Within GGA-PBEsol, triclinic BaB2SiTe6 (P1, triclinic) (remark: doubtful) is found to have a hole mass (harmonic mean over directions) of 0.428 m_e.
When unstrained MgTiO3 (R-3) is measured, the static permittivity is 16. geikielite (MgTiO3) (R-3) (+2% biaxial strain in the (11-20) plane) was studied in r²SCAN, where its static permittivity equals 19.1.
Within r²SCAN, tetragonal Pd5In (P4/mmm, tetragonal) (lattice fixed to that of Au5In) is found to have a resistivity times mean free path, ρλ (along c) of 13.34 10⁻¹⁶ Ω m².
Within r²SCAN, tetragonal MnIn2 (P4/mmm, tetragonal) is found to have a density of states within about 0.2 eV of the Fermi level of 0.523 states/eV per atom, a mean Fermi velocity of 6.776 10⁵ m/s, a spin polarisation near the Fermi level of -23.01 % and a largest spin moment on one atom of 3.770 μB.
Within MACE-MPA-0 (machine-learned potential), monoclinic lithium orthotantalate (C2/m, monoclinic) (+2% (001) biaxial strain, out-of-plane dimension fixed) is found to have an energy relative to the unstrained cell of 5.626 meV/atom and a mean in-plane stress, positive in tension of 4.415 GPa.
Within r²SCAN, cubic MgHfPtZn (F-43m, cubic) ((001) in-plane biaxial strain of +1.5%) is found to have a density of 11.29 g/cm³, a mean distance to the nearest neighbour of 2.808 Å, a shortest distance from Hf to its first shell of neighbours of 2.808 Å, a longest distance from Hf to its first shell of neighbours of 2.808 Å and a strain normal to the (001) plane of -2.032 %.
Within SCAN0, cubic Be3HgTe4 (P-43m, cubic) is found to have a volume of 24.9 Å³ per atom.
tetragonal WSi (P4/nmm, tetragonal) was studied in HSE, where its density of states within about 0.2 eV of the Fermi level equals 0.170 states/eV per atom and its mean Fermi velocity equals 5.638 10⁵ m/s.
Within r²SCAN, monoclinic LaHf2Cu3In6 (C2/m, monoclinic) is found to have a calculated band gap of 0.00 eV.
hexagonal YRuP (P-62m, hexagonal) was studied in WC, where its density of states within about 0.2 eV of the Fermi level equals 0.302 states/eV per atom.
Within MACE-MPA-0 (machine-learned potential), cubic PbZn3Te4 (P-43m, cubic) is found to have an elastic constant C11 of 35.11 GPa, an elastic constant C12 of 25.90 GPa and an elastic constant C44 of -31.95 GPa.
Within GGA-PBEsol, tetragonal RbK3Na4S4 (I4mm, tetragonal) is found to have a shear modulus (Hill average) of 13.41 GPa, a Young's modulus (Hill average) of 34.14 GPa, a highest zone-centre vibration of the computed cell of 240.0 cm⁻¹, an energy of mixing from KNaS and RbNaS in the P4/nmm structure of 2.179 meV/atom, a Poisson's ratio (Hill average) of 0.273 and a longitudinal speed of sound in a polycrystal of 4.353 km/s.
Within r²SCAN, orthorhombic BaNi2P4 (Immm, orthorhombic) is found to have an electron-phonon coupling constant λ of 0.272 and an electrons' mean free path at 300 K of 11.65 nm.
rhombohedral Zn3Al2Te6 (R3, rhombohedral) was studied in MACE-MPA-0 (machine-learned potential), where its bulk modulus equals 34 GPa.
rhombohedral Ga5N3As2 (R3m, rhombohedral) (at 2.5 gigapascals) was studied in MACE-MPA-0 (machine-learned potential), where its lowest optical phonon at the zone centre (negative if imaginary) equals 33.33 cm⁻¹.
monoclinic Hf2ZrTeS4Se (Cm, monoclinic) was studied in rVV10, where its energy of mixing from Hf2ZrS5Se and Hf2ZrTe5Se in the Cm structure equals 7.284 meV/atom.
RbInF2Cl2 (P4/mmm) was studied in TM, where its onset of strong absorption (10 per μm) equals 5.050 eV, its reflectance at 589 nm equals 6.485 %, its refractive index at 589 nm equals 1.683, its extinction coefficient at 589 nm equals 0.000, its refractive index at 193 nm equals 1.779 and its extinction coefficient at 193 nm equals 0.408.
Zn2Hf2S5O (P1) was studied in MACE-MPA-0 (machine-learned potential), where its energy of formation equals -1.38 eV per atom.
Experimentally, ZrO2 (phase not stated) has an electronic permittivity of 4.8 (from refractive index squared) and a refractive index of 2.19. orthorhombic-I zirconium dioxide (Pbca, orthorhombic) was studied in r2SCAN+D3(BJ)-ATM, where its mean electronic relative permittivity equals 5.081 and its long-wavelength refractive index (mean over directions) equals 2.254.
tetragonal Ru3Ga (I4/mmm, tetragonal) was studied in GGA-PBEsol, where its elastic Debye temperature equals 406.6 K.
orthorhombic Nb3MoW (Cmcm, orthorhombic) was studied in HSEsol, where its calculated band gap equals 0.00 eV.
Within PET-OMAD-S (machine-learned potential), monoclinic Ca2SnPtO6 (C2/m, monoclinic) is found to have a transverse speed of sound in a polycrystal of 3.181 km/s and an elastic Debye temperature of 464.9 K.
hexagonal MgMoN2 (P6_3/mmc, hexagonal) (at 3 gigapascals) was studied in GGA-PBEsol, where its calculated band gap equals 0.76 eV.
Within PET-OMAD-S+D3(BJ) (machine-learned potential), orthorhombic SrB2S4 (Cccm, orthorhombic) is found to have an energy of formation of -1.13 eV per atom.
orthorhombic scandium(III) selenide (Pnma, orthorhombic) ((001) in-plane biaxial strain of +4.5%) was studied in GGA-PBEsol, where its volume equals 21.3 Å³ per atom.
hexagonal Ti2AlN (P6_3/mmc, hexagonal) was studied in r2SCAN+SOC, where its energy of formation equals -1.30 eV per atom.
rhombohedral Pd3HfSe5 (R3, rhombohedral) was studied in MACE-MPA-0 (machine-learned potential), where its energy of formation equals -0.38 eV per atom.
orthorhombic InAlGa2As4 (Amm2, orthorhombic) was studied in HSE, where its energy of formation equals -0.45 eV per atom.
Within PET-OMat-S (machine-learned potential), trigonal Cd2HgS2Te (P3m1, trigonal) is found to have an energy of formation of -0.39 eV per atom.
When HgS (P3121) is measured, the formation enthalpy is -58.2 kJ/mol (298 K, red form). wurtzite mercuric sulfide was studied in vdW-DF-C09, where its energy of formation equals -0.36 eV per atom.
As measured, Fe (Im-3m) has a band gap of 0 eV (a metal, no gap). Within HSE03, omega-iron (P6/mmm, hexagonal) is found to have a calculated band gap of 0.00 eV.
Within MACE-MPA-0 (machine-learned potential), rhombohedral AuGaO2 (R-3m, rhombohedral) is found to have a volume of 12.6 Å³ per atom.